Calculated properties

With AM05, we obtain for an atomically thin sheet of ZrVP2Cl2 (on the lattice of ZrVAs2Cl2) a net magnetic moment μ of 0.2 μB/atom.

With PBE, we obtain for trigonal CoPd (space group P3m1, trigonal) (+1% biaxial strain in the (11-20) plane) a net magnetic moment μ of 1.1 μB/atom. When unstrained CoPd (Fm-3m) is measured, the saturation moment per atom is 1.16 μB (extrapolated to 0 K and infinite field, magnetic induction).

Calculations on orthorhombic CoNiSn2 (space group Pmm2, orthorhombic) (+2.4% uniaxial strain along [100]) with PBEsol yield a net magnetic moment μ of 0.1 μB/atom.

Calculations on orthorhombic FePt2Ni (space group Pmmm, orthorhombic) with PBEsol yield a net magnetic moment μ of 1.1 μB/atom.

Calculations on monoclinic LiV2O4 (space group P2_1/m, monoclinic) with PBE+rVV10L yield a net magnetic moment μ of 0.4 μB/atom.

With PBE, we obtain for tetragonal Sr2Fe2OS2F2 (space group I4/mmm, tetragonal) (-1% uniaxial strain along [100]) a net magnetic moment μ of 0.9 μB/atom.

Calculations on tetragonal Mn2Sb (space group P4/nmm, tetragonal) with vdW-DF2 (remark: not the ground state) yield a net magnetic moment μ of 2.4 μB/atom. As measured, Mn2Sb (P4/nmm) has a saturation moment per atom of 0.627 μB (0 K, absolute saturation).

Calculations on tetragonal Ru2Co3Au3 (space group P4mm, tetragonal) with RPBE yield a net magnetic moment μ of 1.0 μB/atom.

Calculations on Co5Pt3Pd2 (space group P2/m) (spins alternating (010) planes) with LDA (VWN) yield a net magnetic moment μ of 0.0 μB/atom.

Calculations on TaNi3 (space group I4/mmm) (on the lattice of TaPd3) with PBE yield a net magnetic moment μ of 0.0 μB/atom.

Calculations on B2 AgGd (space group Pm-3m) with PBEsol yield a net magnetic moment μ of 3.6 μB/atom.

With r2SCAN, we obtain for monoclinic FeZn2O3 (space group C2/c, monoclinic) a net magnetic moment μ of 0.0 μB/atom.

With r2SCAN, we obtain for MnS (space group Cmc21) a net magnetic moment μ of 0.0 μB/atom.

Calculations on monoclinic Mn3Fe4Co (space group C2/m, monoclinic) (-2% uniaxial strain along [100]) with PBEsol yield a net magnetic moment μ of 1.7 μB/atom.

Calculations on rutile MoO2 with PBEsol yield a net magnetic moment μ of 0.6 μB/atom.

Calculations on monoclinic ZrVSe4 (space group Pc, monoclinic) (-3.6% biaxial strain in the (001) plane) with RPBE yield a net magnetic moment μ of 0.2 μB/atom.

With r2SCAN, we obtain for orthorhombic Cr2PtO5 (space group Cmcm, orthorhombic) a net magnetic moment μ of 0.0 μB/atom.

Calculations on orthorhombic Ir5CoAl6 (space group Cmmm, orthorhombic) with PBE yield a net magnetic moment μ of 0.1 μB/atom.

Calculations on MnFeP2O6 (space group Cm) with PBEsol+U yield a net magnetic moment μ of 0.9 μB/atom.

With PBE, we obtain for rhombohedral Ca3Ni2Al7 (space group R-3m, rhombohedral) a net magnetic moment μ of 0.0 μB/atom.

With PBEsol, we obtain for trigonal KPrH2 (space group P-3m1, trigonal) a net magnetic moment μ of 0.6 μB/atom.

With r2SCAN+rVV10, we obtain for rhombohedral Mo2RhPtAl4 (space group R-3m, rhombohedral) (at 12 GPa) (remark: doubtful) a net magnetic moment μ of 0.4 μB/atom.

Calculations on spinel MgTi2O4 with HSE06 (remark: doubtful) yield a net magnetic moment μ of 0.3 μB/atom.

With PBE+U, we obtain for hexagonal Eu2RhSi3 (space group P6/mmm, hexagonal) a net magnetic moment μ of 0.0 μB/atom.

With PBE+U, we obtain for monoclinic Ca2CrAs2O9 (space group P2_1/m, monoclinic) a net magnetic moment μ of 0.1 μB/atom.

Calculations on Heusler FeCo2Si with PBE yield a net magnetic moment μ of 1.4 μB/atom. Experiment gives it a saturation moment per atom of 1.492 μB (L2_1 Heusler, 5 K, SQUID magnetometry).

Calculations on orthorhombic LaCrO3 (space group Pnma, orthorhombic) (spins ferromagnetic) with PBE+U yield a net magnetic moment μ of 0.6 μB/atom.

With LDA, we obtain for cubic double perovskite Sr2MnMoO6 (space group Fm-3m) a net magnetic moment μ of 0.3 μB/atom.

Calculations on tetragonal MnSe (space group I-4m2, tetragonal) (-1.2% biaxial strain in the (110) plane) with PBE yield a net magnetic moment μ of 0.0 μB/atom.

Calculations on tetragonal LaMnPS (space group P4/nmm, tetragonal) (at 8 GPa) with LDA yield a net magnetic moment μ of 0.4 μB/atom.

Calculations on orthorhombic FeCoPdNi (space group Pmmm, orthorhombic) with PBEsol yield a net magnetic moment μ of 1.4 μB/atom. When Fe0.25Co0.25Ni0.25Pd0.25 (alloy, Fm-3m) is measured, the saturation moment per atom is 1.478 μB (magnetization isotherm at 50 K).

With vdW-DF-C09, we obtain for orthorhombic HfVTi2O8 (space group Cmmm, orthorhombic) a net magnetic moment μ of 0.1 μB/atom.